CaBiGaO5 in C2/c by hybrid DFT (HSE06) -> theoretical lowest direct bandgap 2.74 eV, theoretical SOC-corrected band gap 2.72 eV, theoretical min. direct gap (incl. SOC) 2.77 eV
Li2UPuBr8 in P2/m by hybrid DFT (HSE06) -> theoretical lowest direct bandgap 1.68 eV
SmTaO4 in C2/c by hybrid DFT (HSE06) (remark: 4f levels left out) -> theoretical lowest direct bandgap 5.89 eV, theoretical SOC-corrected band gap 5.68 eV, theoretical min. direct gap (incl. SOC) 5.85 eV; vs observed: optical gap 3.68 eV (diffuse reflectance)
BiNiO3 in P21/m by hybrid DFT (HSE06) -> theoretical lowest direct bandgap 1.51 eV, theoretical SOC-corrected band gap 1.50 eV; vs observed: BiNiO3 (triclinic distorted perovskite, P-1): band gap 1.1 eV (powder, soft X-ray emission and absorption)
CaAu2F8 in P4/mcc by hybrid DFT (HSE06) -> theoretical lowest direct bandgap 4.30 eV, theoretical SOC-corrected band gap 4.24 eV, theoretical min. direct gap (incl. SOC) 4.24 eV
Na2CeTiSe4 in P2/m by DFT (r2SCAN) -> theoretical lowest direct bandgap 0.20 eV
LiZn(SO4)F in Pnma by hybrid DFT (HSE06) -> theoretical lowest direct bandgap 6.90 eV, theoretical SOC-corrected band gap 6.70 eV
Tm2GeAt2 in P-3m1 by hybrid DFT (HSE06) (remark: 4f levels left out) -> theoretical lowest direct bandgap 1.09 eV
LuCu3Fe4O12 in Im-3 by r2SCAN+U -> theoretical lowest direct bandgap 0.95 eV
PF5 in I4/m by hybrid DFT (HSE06) -> theoretical lowest direct bandgap 9.12 eV, theoretical SOC-corrected band gap 8.98 eV
Sc2SiO5 in I41/amd by hybrid DFT (HSE06) -> theoretical lowest direct bandgap 4.62 eV, theoretical SOC-corrected band gap 4.52 eV
Gd4ReBr4 in P4/ncc by hybrid DFT (HSE06) -> theoretical lowest direct bandgap 0.53 eV
C17H9F4N in P-1 by r2SCAN+rVV10 -> theoretical lowest direct bandgap 3.04 eV
LiBa4W2N7 in P2/c by hybrid DFT (HSE06) -> theoretical lowest direct bandgap 3.10 eV, theoretical SOC-corrected band gap 3.01 eV, theoretical min. direct gap (incl. SOC) 3.08 eV
Bi6OsO12 in R-3 by hybrid DFT (HSE06) -> theoretical lowest direct bandgap 1.06 eV
Fr2PdCl5 in P4/mmm by hybrid DFT (HSE06) -> theoretical lowest direct bandgap 1.60 eV
BaAg2SeS in I4cm by hybrid DFT (HSE06) -> theoretical lowest direct bandgap 1.72 eV, theoretical SOC-corrected band gap 1.67 eV
Rb2TcCl6 in I4/mmm by hybrid DFT (HSE06) -> theoretical lowest direct bandgap 3.30 eV
Fe4Ti2O9 in Cc by r2SCAN+U -> theoretical lowest direct bandgap 1.08 eV
Ba(O2)3 in C2/c by hybrid DFT (HSE06) -> theoretical lowest direct bandgap 0.67 eV
La4OS4Cl2 in Cmc21 by hybrid DFT (HSE06) -> theoretical lowest direct bandgap 3.91 eV, theoretical SOC-corrected band gap 3.87 eV
FeIn2SnO6 in P1 by hybrid DFT (HSE06) -> theoretical lowest direct bandgap 0.75 eV, theoretical SOC-corrected band gap 0.72 eV
Ra2SbCl in R-3m by hybrid DFT (HSE06) -> theoretical lowest direct bandgap 1.62 eV, theoretical SOC-corrected band gap 1.38 eV, theoretical min. direct gap (incl. SOC) 1.52 eV
CeS2I2 in P-1 by hybrid DFT (HSE06) -> theoretical lowest direct bandgap 1.68 eV, theoretical SOC-corrected band gap 1.57 eV, theoretical min. direct gap (incl. SOC) 1.60 eV
CuZnI3 in P-1 by r2SCAN+rVV10 -> theoretical lowest direct bandgap 2.16 eV, theoretical SOC-corrected band gap 2.06 eV
Cs2PuO4 in I4/mmm by hybrid DFT (HSE06) -> theoretical lowest direct bandgap 2.71 eV
Mg2ZnCrN4 in I-42m by hybrid DFT (HSE06) -> theoretical lowest direct bandgap 2.83 eV, theoretical SOC-corrected band gap 1.90 eV
Gd3IO8 in Cmcm by hybrid DFT (HSE06) -> theoretical lowest direct bandgap 4.08 eV, theoretical SOC-corrected band gap 4.08 eV
Cs4CdNi3F12 in R-3m by hybrid DFT (HSE06) -> theoretical lowest direct bandgap 5.90 eV
Cs2TlInF6 in Fm-3m by hybrid DFT (HSE06) -> theoretical lowest direct bandgap 5.84 eV, theoretical SOC-corrected band gap 5.19 eV, theoretical min. direct gap (incl. SOC) 5.70 eV
CeTiF7 in P21 by hybrid DFT (HSE06) -> theoretical lowest direct bandgap 2.57 eV
CsKYb2P2 in P4mm by hybrid DFT (HSE06) -> theoretical lowest direct bandgap 1.51 eV, theoretical SOC-corrected band gap 1.03 eV, theoretical min. direct gap (incl. SOC) 1.05 eV